Pu2Ga in P6_3/mmc, hexagonal / r²SCAN / shear modulus: 30 GPa / modulus of elasticity: 76 GPa
MnSc2O4 in Fd-3m, (310) surface / r2SCAN+U / surface energy per unit area: 1.52 J/m2
V3S4 in P6_3/m, hexagonal / r²SCAN / magnetization M: 0.00 μ_B/atom
Zn2WO4 in C2/c, monoclinic / r2SCAN+U+rVV10 / shear modulus: 47 GPa / modulus of elasticity: 121 GPa
L12 PtCu3 / r²SCAN / theoretical density: 12.83 g/cm³ / formation energy with respect to competing phases: -21 meV atom⁻¹ / atomization energy per atom: 4.49 eV atom⁻¹ / total density of states (TDOS) at E_F: 0.39 per eV per atom
TiNb2C2(10-1) in C2/c, monoclinic / r²SCAN / adsorption energy of intact NH3 (r²SCAN): -0.99 eV
SrAg2GeSe4 in I-4, tetragonal / the study of doping limits (r2SCAN, against HSE06's band edges) / n-type Fermi-level limit below E_C: 0.96 eV
La2I2Cl in R-3m, rhombohedral / r2SCAN+rVV10 / magnetization M: 0.00 μ_B/atom
Sr3TiO5 in I4/mcm, tetragonal / r²SCAN / theoretical density: 4.77 g/cm³ / formation energy with respect to competing phases: 64 meV atom⁻¹ / atomization energy per atom: 5.90 eV atom⁻¹
Al2Ge2O7 in C2/c, monoclinic / G0W0 with spin-orbit coupling / calculated bandgap: 7.01 eV
K3In2Te4(031) in Pnnm, orthorhombic / r²SCAN / surface energy per unit area: 0.17 J/m2
zinc-blende GaAs(110) in F-43m, cubic / HSE06, as a correction to r2SCAN+rVV10 / ionisation potential at the HSE06 level: 5.28 eV / E_vac − E_C (HSE06): 3.84 eV [experiment: ionisation energy 5.47 eV ((110) face), electron affinity 4.07 eV (single crystal, (110) face, photoelectric threshold minus gap)]